Simulation summary

Calculations on K3RbF8 [#71] with r²SCAN+D3(BJ)-ATM (remark: doubtful: the average over energy may be far from the value at the Fermi level itself, and can even change the other way) yield a density of states within about 0.4 eV of the Fermi level of 0.881 states/eV per atom. With BEEF-vdW, we obtain for LaFBrI [#160] a volume of 31.6 Å³ per atom. With HSE06+D3, we obtain for PbBrI [#166] (+1% (0001) biaxial strain) a volume of 41.0 Å³ per atom. With r2SCAN, we obtain for Ag10PtAu [#69] (-1.5% (100) biaxial strain) a longest distance from Au to its first shell of neighbours of 2.915 Å and a strain normal to the (100) plane of 1.800 %. Calculations on MgBe3O4 [#186] with PBEsol yield a highest zone-centre vibration of the computed cell of 833.2 cm⁻¹, an energy of mixing from BeO and MgO in the P63mc structure of 73.12 meV/atom and a hole mass (harmonic mean over directions) of 1.181 m_e. Calculations on BaAlGaB2O7 [#146] (+1.2% strain applied along the [11-20] axis) with PBEsol yield a volume of 15.2 Å³ per atom. Calculations on BaYAgS3 [#63] with LDA yield a bulk modulus of 63 GPa. Calculations on Rb4AlGa3Si2Ge2 [Imm2] (+0.8% uniaxial strain along [001]) with r2SCAN yield a computed smallest direct gap of 0.315 eV. Calculations on AgCu2Al3 [#164] with r²SCAN+SOC yield a density of states within about 0.2 eV of the Fermi level of 0.321 states/eV per atom. With M08-SO, we obtain for MgTlO6I [P312] (at 8 GPa) a computed smallest direct gap of 5.872 eV. Calculations on B5N4Sb [#44] (lattice parameters set to B5N4As values) with N12 (remark: doubtful: it relaxed to a cell whose proportions differ from the given one's by over 8%) yield a computed band gap of 0.00 eV. Calculations on MgCdSe2 [#115] (+1.5% (100) biaxial strain) with LDA yield a volume of 26.8 Å³ per atom. Calculations on RhPt2Zn4 [#139] with OFR2 (remark: doubtful) yield a density of states within about 0.2 eV of the Fermi level of 0.310 states/eV per atom. Experiment gives unstrained GaSe (P63/mmc) a volume of 24.24 Å³/atom (diffraction). Calculations on beta-GaSe (-1.5% strain applied along the [1-100] axis) with rVV10 yield a volume of 25.5 Å³ per atom. Calculations on Ba2H3Br [#164] (+3% shear, axes [11-20] and [1-100]) with r2SCAN yield a mean distance to the nearest neighbour of 2.757 Å, a shortest distance from Ba to its first shell of neighbours of 2.583 Å and a longest distance from Ba to its first shell of neighbours of 3.027 Å. With MACE-MPA-0 (machine-learned potential), we obtain for YV2Al4 [#139] an energy of formation of -0.36 eV per atom.